* AsTe in Fm$\bar{3}$m, -1% biaxial strain in the (111) plane: DFT-PBEsol energy relative to the unstrained cell 0.574 meV/atom, mean in-plane stress, positive in tension -0.521 GPa
* Ga$_6$N$_5$P in P3m1, +3% biaxial strain in the (0001) plane: GFN1-xTB (tight binding) volume 15.3 Å³/atom
* Si$_8$CGe$_7$ in C2, +1.5% biaxial strain in the (001) plane: GLLB-SC mean electron mass 0.29 m_e
* HfGeO$_4$ in P$\bar{4}$m2: DFT-PBE (remark: without LO-TO splitting) top optical phonon 708 cm-1
* ordered W$_{0.5}$Mo$_{0.5}$S$_2$, nanosheet, +3% biaxial strain in its plane: rev-vdW-DF2 energy relative to the unstrained cell 27.32 meV/atom, mean in-plane stress, positive in tension 4.716 N/m
* In$_3$Ga$_2$Sb$_4$As in R3m: DFT-PBE volume 32.7 Å³/atom
* SrBrI in P3m1: rev-vdW-DF2 shear modulus (Hill average) 6.55 GPa, Young's modulus (Hill average) 16.83 GPa, elastic constant C11 29.39 GPa, elastic constant C12 8.62 GPa, elastic constant C13 8.16 GPa
* FeZnO$_2$ in P$\bar{6}$m2, on the lattice of MnZnO2: vdW-DF-cx density of states within about 0.2 eV of the Fermi level 0.783 states/eV per atom, mean Fermi velocity 1.678 10⁵ m/s, spin polarisation near the Fermi level -96.37 %, largest spin moment on one atom 3.660 μB
* ordered MgS$_{0.8}$Se$_{0.2}$ in R3m: DFT-PBE mean electron mass 0.25 m_e
* ordered Sn$_{0.125}$Si$_{0.875}$ in P$\bar{4}$3m, +1% biaxial strain in the (001) plane, other dimensions held: DFT-PBE lowest optical phonon at the zone centre (negative if imaginary) 100.3 cm⁻¹
* TiSi$_3$O$_8$ in Cmmm: DFT-PBEsol lowest optical phonon at the zone centre (negative if imaginary) 141.7 cm⁻¹
* SrGaGeH in P3m1: HSE06@PBE calculated smallest direct gap 0.950 eV
* ordered Sn$_{0.25}$Si$_{0.75}$O$_2$ in P3, +3% biaxial strain in the (0001) plane: DFT-PBEsol lattice constant a 5.356 Å, lattice constant c 8.929 Å, density 2.477 g/cm³, mean distance to the nearest neighbour 1.645 Å, shortest distance from O to its first shell of neighbours 1.609 Å, longest distance from O to its first shell of neighbours 1.632 Å
* Sr$_3$Zr$_2$TiO$_9$ in Cmmm: SevenNet-0 (machine-learned potential) lowest optical phonon at the zone centre (negative if imaginary) -221.1 cm⁻¹
* Cu$_2$InGaO$_4$ in P$\bar{6}$m2, +1.5% uniaxial strain along [0001]: SevenNet-l3i5+D3(BJ) (machine-learned potential) energy relative to the unstrained cell 2.815 meV/atom, uniaxial stress, positive in tension 4.849 GPa
* GaY$_2$N$_3$ in P3m1: DFT-PBE mean electron mass 0.20 m_e
* zinc-blende ZnS in F$\bar{4}$3m, +2% biaxial strain in the (111) plane, other dimensions held: PET-OMAD-S+D3(BJ) (machine-learned potential) energy relative to the unstrained cell 8.787 meV/atom, mean in-plane stress, positive in tension 3.591 GPa
* wurtzite CdSe, -0.8% biaxial strain in the (11-20) plane: PET-OMAD-S (machine-learned potential) volume 28.0 Å³/atom; vs measured: unstrained CdSe (P63mc): volume 28.05 Å³/atom (diffraction)
* Hf3SnO8 in P-4m2, at 4 GPa: DFT-r2SCAN hole mass (harmonic mean over directions) 1.612 m_e
* LiNaTa2O6 in P4/mmm: DFT-PBE energy of formation -2.62 eV/atom
* Ba2PbHfO6 in Fm-3m: DFT-PBEsol calculated smallest direct gap 2.342 eV
* MnSe in P6$_3$/mmc, on the lattice of NiSe: AM05 density of states within about 0.2 eV of the Fermi level 1.160 states/eV per atom, mean Fermi velocity 2.362 10⁵ m/s, spin polarisation near the Fermi level -43.94 %, largest spin moment on one atom 2.782 μB
* Sb$_2$SeTe$_2$, nanosheet, +0.5% biaxial strain in its plane: HSE06@PBE (remark: doubtful) electron affinity 4.64 eV
* In$_6$AlN$_7$ in C2/m: HSEsol calculated smallest direct gap 1.726 eV